Simulation summary

hexagonal TiSe (P6<sub>3</sub>/mmc, #194) (under uniaxial strain of +0.5% in the [0001] direction) was studied in DFT (LDA), where its DOS within ~0.2 eV of E<sub>F</sub> equals 0.576 states/eV per atom, its average band velocity magnitude at E<sub>F</sub> equals 2.497 10⁵ m/s, its ΔE vs. the undeformed cell equals 0.026 meV per atom and its stress along the uniaxial loading direction (positive for tension) equals 1.075 GPa.
cubic MnCo<sub>2</sub>In (Fm-3m, #225) was studied in HSEsol (remark: doubtful), where its volume per atom equals 15 A^3/atom.
1T-VTe<sub>2</sub> (P-3m1, #164) was studied in MS0, where its DOS within ~0.2 eV of E<sub>F</sub> equals 0.542 states/eV per atom, its average band velocity magnitude at E<sub>F</sub> equals 3.255 10⁵ m/s, its DOS spin polarization near E<sub>F</sub> equals 61.08 % and its largest local magnetic moment (spin contribution) equals 1.576 μ_B.
Within DFT-PBEsol, orthorhombic SrMgAgAl<sub>2</sub> (Imm2, #44) (remark: without LO-TO splitting) is found to have a highest optical phonon frequency at Γ of 287 1/cm.
cubic MnHfF<sub>6</sub> (Fm-3m, #225) was studied in PBEsol+DMFT, where its calculated band-gap energy equals 5.9 eV.
Experiment gives unstrained SiO2 (P3121) a volume of 12.62 Å³/atom (diffraction). Within DFT-PBEsol, SiO2 (P21/c) (-2.4% biaxial strain in the (001) plane) is found to have a volume per atom of 14 A^3/atom.
cubic Gd<sub>3</sub>ScC (Pm-3m, #221) was studied in TM, where its DOS within ~0.2 eV of E<sub>F</sub> equals 1.258 states/eV per atom, its DOS spin polarization near E<sub>F</sub> equals 20.55 % and its largest local magnetic moment (spin contribution) equals 6.945 μ_B.
cubic ordered Si<sub>0.625</sub>Ge<sub>0.375</sub> (P-43m, #215) was studied in DFT-r2SCAN, where its calculated band-gap energy equals 0.7 eV.
Within DFT-r2SCAN, MoIr (P4/mmm) is found to have a calculated density of 16.21 g/cm^3, a mean nearest-neighbor separation of 2.752 Å, a length of lattice vector a of 2.752 Å, a lattice parameter c of 3.896 Å and a ⟨d⟩ from the Mo site to its 12 NNs of 2.753 Å.
Within MACE-MPA-0 (machine-learned potential), trigonal Sb<sub>3</sub>AlN<sub>3</sub>P (P3m1, #156) is found to have a formation energy from the elements of 0.1 eV per atom.
Within rev-vdW-DF2, monoclinic NSe (C2/c, #15) (under an applied pressure of 0.5 GPa) is found to have a volume per atom of 18 A^3/atom.
tetragonal YGa<sub>6</sub>AlN<sub>8</sub> (P-42m, #111) was studied in WC, where its calculated band-gap energy equals 1.7 eV.
Within DFT-r2SCAN, triclinic ordered Mo<sub>0.8</sub>W<sub>0.2</sub> (P-1, #2) is found to have a DOS within ~0.4 eV of E<sub>F</sub> of 0.583 states/eV per atom and a maximum phonon frequency at Γ (simulation cell) of 269.9 1/cm.
Within DFT-HSE06, monoclinic AuAg<sub>4</sub>Sb (P2/m, #10) is found to have a calculated band-gap energy of 0.0 eV.
Within DFT (LDA), orthorhombic Co<sub>3</sub>Ga<sub>2</sub>Ge (Cmmm, #65) (shear strain of +1.2% between the [100] and [001] directions) is found to have a DOS within ~0.2 eV of E<sub>F</sub> of 0.509 states/eV per atom, a DOS spin polarization near E<sub>F</sub> of 35.22 % and a largest local magnetic moment (spin contribution) of 0.533 μ_B.
Within DFT-r2SCAN, monoclinic Pb<sub>2</sub>MgSnTe<sub>4</sub> (P2/m, #10) is found to have a calculated band-gap energy of 0.3 eV.